Simulation summary

Sr2 Zn3 [P-3m1, trigonal] by vdW-DF-cx (remark: without LO-TO splitting) → highest phonon wavenumber at q = 0 (without LO–TO splitting) 273 cm-1
La1 Sn1 Y2 [P4mm, tetragonal] by HISS+SOC → density of states N(E) averaged over approximately EF ± 0.2 eV 0.579 states/eV per atom, average vF 3.853 10⁵ m/s
Cd1 Pb4 Se5 [I4/m, tetragonal] by GFN1-xTB (tight binding) → cell volume per atom 25.8 Å³/atom
PoGa2S4 [I4/m], +1.2% biaxial strain in the (001) plane by HSE → computed smallest direct gap 2.837 eV
δ-AuSn [P63/mmc], -0.5% uniaxial strain along [11-20] by GGA-PBEsol (remark: doubtful: the k-mesh, or the interpolation on it, may be too coarse) → electron-phonon resistivity at 300 K 10.8 uOhm cm [observed: unstrained AuSn (nickel arsenide structure, P63/mmc): resistivity 10 μΩ cm (298 K, approximate)]
In2 S1 Sn1 [I-42d, tetragonal], uniaxial [110] strain of +2.25% by PBEsol+D3 → cell volume per atom 29.8 Å³/atom
Ca1 Cd2 Se4 Zn1 [R3m, rhombohedral], under 4 GPa by MS0 → computed energy gap 1.28 eV
Sn2Pb3GeTe6 [P1] by SevenNet-l3i5 (machine-learned potential) → cell volume per atom 33.4 Å³/atom
CuAu-type CuInS2, -0.5% biaxial strain parallel to (001) by r²SCAN → minimum optical phonon frequency ω_min at the Γ point (imaginary modes negative) 66.25 cm-1
TiCu3 [I4/mmm], on the lattice of TiAl3 by r²SCAN+D3(BJ) → magnetic moment 0.22 μB/atom
Hf1 N4 Nb1 V2 [P3m1, trigonal] by GGA-PBEsol → Hill shear modulus 182.3 GPa, aggregate Young's modulus Y (VRH) 458.9 GPa, second-order elastic constant C11 574.3 GPa, second-order elastic constant C12 179.6 GPa, second-order elastic constant C13 171.6 GPa, second-order elastic constant C33 659.6 GPa
Hg4 Mg1 Se5 [I-4, tetragonal] by MACE-MPA-0 (machine-learned potential) (remark: without LO-TO splitting) → highest phonon wavenumber at q = 0 (without LO–TO splitting) 241 cm-1
Ti3 W1 [Amm2, orthorhombic] by GGA-PBEsol → cell volume per atom 16.2 Å³/atom
Ir5Ru [P4/mmm] by r²SCAN → density of states N(E) averaged over approximately EF ± 0.2 eV 0.899 states/eV per atom, polarization-averaged intraband plasma energy 9.501 eV, in-plane Drude plasma frequency 9.897 eV, Drude plasma frequency for light polarized along c 8.654 eV, ρ × λ (directional average) 4.394 10⁻¹⁶ Ω m², resistivity–mean free path product in the basal plane 4.028 10⁻¹⁶ Ω m²
In5As4Sb [R3m], +1.5% uniaxial strain along [11-20], other dimensions held by GFN1-xTB (tight binding) → energy difference ΔE with respect to the unstrained lattice -0.553 meV per atom, uniaxial normal stress (compression negative) 1.571 GPa
delafossite ScCuO2 [R-3m], +0.5% biaxial strain in the (11-20) plane by GGA-PBEsol (remark: without LO-TO splitting) → highest phonon wavenumber at q = 0 (without LO–TO splitting) 684 cm-1
Cs1 H2 Rb1 S2 [Pm, monoclinic], +0.75% biaxial strain parallel to (100) by TASK → computed smallest direct gap 5.539 eV
Be1 Se1 Te3 Zn3 [Cm, monoclinic] by HSE → computed energy gap 2.02 eV
Nb1 Sb2 Ta1 [Pmm2, orthorhombic] by r²SCAN-L → computed energy gap 0.00 eV
Cd1 Pb1 S4 Sn2 [C2/m, monoclinic] by r²SCAN → cell volume per atom 24.5 Å³/atom
Cr1 Mo2 Nb1 O6 [R3, rhombohedral] by MS1 (remark: doubtful: it includes the strain energy of another functional's geometry) → ΔEf -1.83 eV per atom
Ni1 Pd1 Sn1 [I4/mmm, tetragonal] by DFT-LDA → cell volume per atom 15.4 Å³/atom
LiBiSSe [R3m] by PET-OMAD-S (machine-learned potential) → Hill shear modulus 23.40 GPa, aggregate Young's modulus Y (VRH) 59.04 GPa, second-order elastic constant C11 83.14 GPa, second-order elastic constant C12 29.51 GPa, second-order elastic constant C13 24.20 GPa, second-order elastic constant C33 57.18 GPa
B4 Ir4 La1 Lu1 N2 [Cmmm, orthorhombic] by r²SCAN-L (remark: doubtful: the cell and its end members may not have kept one structure) → mixing energy relative to LaIr2B2N and LuIr2B2N in the I4/mmm structure 6.472 meV per atom
Sn1 Ta3 [Pm-3n, cubic], -3.6% biaxial strain parallel to (001) by optB88-vdW → cell volume per atom 18.1 Å³/atom [observed: unstrained Sn1 Ta3 (Pm-3n): volume 18.36 Å³/atom (diffraction)]
Ge1 In1 Sb1 Se1 [P3m1, trigonal] by SevenNet-0+D3(BJ) (machine-learned potential) → ΔEf -0.21 eV per atom
Co2 Ge2 Y1 [I4/mmm, tetragonal], -3% biaxial strain parallel to (001) by DFT-LDA → cell volume per atom 14.5 Å³/atom
Hg1 Mg1 Pb1 Sn1 Te4 [P2/m, monoclinic] by revTPSS → computed energy gap 0.00 eV
Co3 Ni2 Ru1 [P3m1, trigonal] by vdW-DF-cx → density of states N(E) averaged over approximately EF ± 0.2 eV 1.193 states/eV per atom, DOS spin polarization near EF -48.98 %, largest atomic spin magnetic moment 1.643 μB
CsRbOsO2F4 [Cm] by LMBJ → computed energy gap 2.47 eV
P1 Se1 Ti1 [Immm, orthorhombic] by PET-OMat-S (machine-learned potential) → minimum optical phonon frequency ω_min at the Γ point (imaginary modes negative) 129.7 cm-1
Cd2 Mg1 Se6 Zn3 [P3m1, trigonal] by r²SCAN → crystallographic density Dx 5.024 g cm⁻³, mean distance to the closest neighbouring atom 2.500 Å, a 4.136 Å, cell parameter along the c axis 20.50 Å, average distance from the Se site to its 4 nearest neighbors 2.545 Å